Computed values

Within r2SCAN+U, RbLi2FeO3 (Cmcm) is found to have an energy gain ΔE of the lowest spin order identified, collinear or noncollinear, vs. the candidate's own order of 0.0 meV per magnetic atom, an energy gain of noncollinear order at fixed geometry of 0.0 meV per magnetic atom, a noncollinear stabilization energy relative to the most stable collinear configuration of 0.0 meV per magnetic atom, a stabilisation energy of non-coplanar magnetic order with respect to the lowest-energy planar or collinear order of 0.0 meV per magnetic atom, an E_FM − E_min (minimum over collinear and non-collinear orders) of 152 meV per magnetic atom and a magnetisation with non-collinear order allowed of 0.00 T.
Within DFT-r2SCAN, Ta₃Mo₂Os (Cmmm, #65) is found to have a heat of formation of -0.36 eV atom⁻¹.
Within DFT-r2SCAN, BaBAsO₅ (P3₁21, #152) is found to have a net spin moment of 0.00 μB/atom.
Ag₂SnSe₂S (Cmc2₁, #36) was studied in DFT-r2SCAN, where its heat of formation equals -0.29 eV atom⁻¹.
Na₂SO₄ (Pnma, #62) was studied in DFT-r2SCAN, where its net spin moment equals 0.00 μB/atom.
ordered Cs₀.₇₅Li₀.₂₅Pb (Cmcm, #63) was studied in DFT-r2SCAN, where its net spin moment equals 0.00 μB/atom.
ScInS3 (I41/amd) was studied in r2SCANh, where its theoretical smallest direct gap equals 2.49 eV, its theoretical E_g (with SOC) equals 2.46 eV, its theoretical density equals 3.648 g/cm³ and its E_compound − E_competing phases equals 26 meV/atom.
Within DFT-r2SCAN, MnGa₂ (P4/mmm, #123) is found to have a max. atomic moment of 3.45 Bohr magnetons, a saturation magnetic polarisation J_s of 0.00 T, a spin polarization ratio at the Fermi energy (absolute value) of 0.00 % and a ferromagnetic stabilization energy relative to the lowest competing magnetic order of -6 meV per magnetic atom.
BaAl₂H₈ (100) (P4/mnc, #128) was studied in DFT-r2SCAN, where its surface energy equals 0.17 J/m2.
Within DFT-HSE06, β-Mn2V2O7 (C2/m) is found to have a theoretical band gap E_g of 2.87 eV. Experimentally, it has a band gap of 1.75 eV (beta, monoclinic thortveitite-like, powder, UV-vis diffuse reflectance).
Within DFT-r2SCAN, Magnéli phase V₅O₉ (101̄) is found to have a surface energy of 1.11 J/m2.
C2N2SeS2 (Pnma) was studied in r2SCAN+rVV10, where its theoretical density equals 2.44 g/cm³, its E_compound − E_competing phases equals 436 meV/atom and its cohesive energy equals 4.40 eV atom⁻¹.
Within r2SCAN+rVV10, BaSnF₆ (R3̄, #148) is found to have a cell volume per atom of 14.2 Å³ per atom.
Within DFT-r2SCAN, Ti₂CoNi (331) (Fm3̄m, #225) is found to have a surface energy of 2.20 J/m2.
Within PBEsol+DMFT at 600 K with a fixed double counting, paramagnetic, TiV₂O₄ (Fd3̄m, #227) (double counting: fixed, bands: pbesol, kelvin: 600) is found to have a max. long-lived local moment m_z (DMFT, PM phase) of 2.81 Bohr magnetons and a largest equal-time local moment along one axis in DMFT of 2.92 Bohr magnetons.
ordered Mg₀.₂₅Hg₀.₇₅S (P4̄3m, #215) was studied in r2SCAN+rVV10, where its theoretical density equals 6.32 g/cm³, its E_compound − E_competing phases equals 54 meV/atom and its cohesive energy equals 2.60 eV atom⁻¹.